15R-SiC by PBEsol => a 3.080 Å, unit-cell edge length c 37.79 Å; vs measured: a = 3.07 Å (15R, 298 K)
PtMn in P4/mmm, Fe substituting for Mn (Fe_Mn), substituted fraction x = 1/16 by PBEsol => a 2.742 Å, unit-cell edge length c 3.687 Å, mean dopant–neighbour distance over the 12 closest atoms 2.691 Å, ΔV_atom/V_atom -0.222 %
Na2CuF4 in P21/c by PBEsol => a 3.302 Å, b lattice parameter 9.216 Å, unit-cell edge length c 5.631 Å, ρ_calc 3.600 g/cm^3, average nearest-neighbor distance 2.017 Å, interaxial angle β in the conventional cell 92.81 °; vs measured: a = 3.267 Å (single crystal, single-crystal X-ray diffraction, on the paper's own axes)
KH2PO3S in Cm by r²SCAN => a 6.492 Å, b lattice parameter 6.291 Å, unit-cell edge length c 5.894 Å; vs measured: a = 6.549, b = 6.317, c = 5.894 Å (293 K, X-ray diffraction, on the paper's own axes)
ScCrO3 in R3c by PBE => a 5.198 Å, unit-cell edge length c 13.84 Å
WMoS2Te2 in P3m1 by rVV10 => a 3.400 Å, unit-cell edge length c 13.23 Å
TiAl, (110) film, approx. thickness: 8 Å, orientation: {100} (parent cubic basis) by PBE => a 3.996 Å, b lattice parameter 4.066 Å, average nearest-neighbor distance 2.780 Å, distance between the outermost atomic planes 5.942 Å
SrGaSnH in P3m1, Bi substituting for Sn (Bi_Sn), substituted fraction x = 1/9 by PBE => a 4.529 Å, unit-cell edge length c 5.148 Å, mean dopant–neighbour distance over the 3 closest atoms 2.821 Å, ΔV_atom/V_atom 1.369 %
TaNbC2 in R-3m by PBEsol => a 3.143 Å, unit-cell edge length c 15.40 Å
ZrNbC2 in R-3m by PBE => a 3.236 Å, unit-cell edge length c 15.91 Å, ρ_calc 7.186 g/cm^3, average nearest-neighbor distance 2.274 Å, smallest interatomic separation 2.256 Å
MgCuAl2 in Cmcm by PBE => a 4.028 Å, b lattice parameter 9.299 Å, unit-cell edge length c 7.104 Å; vs measured: a = 4.012, b = 9.265, c = 7.124 Å (diffraction, on the paper's own axes)
scheelite-type NaReO4 by r²SCAN => a 5.335 Å, unit-cell edge length c 11.58 Å; vs measured: a = 5.36, c = 11.72 Å (scheelite type)